crystal & symmetry & theory & volume [Å³ per atom] & measured \\
\hline
TiWAs2 & #26 & r2SCAN & 16.7 & - \\
CdHg2ZnTe4 & #160 & PET-MAD-S 1.6 (machine-learned potential) & 27.2 & - \\
CsCl-type ScSb & - & MS-PBEl & 23.8 & ScSb (Fm-3m): volume = 24.87 Å³/atom (diffraction) \\
K2ZnCoH6 & #164 & MACE-MPA-0 (machine-learned potential) & 13.2 & - \\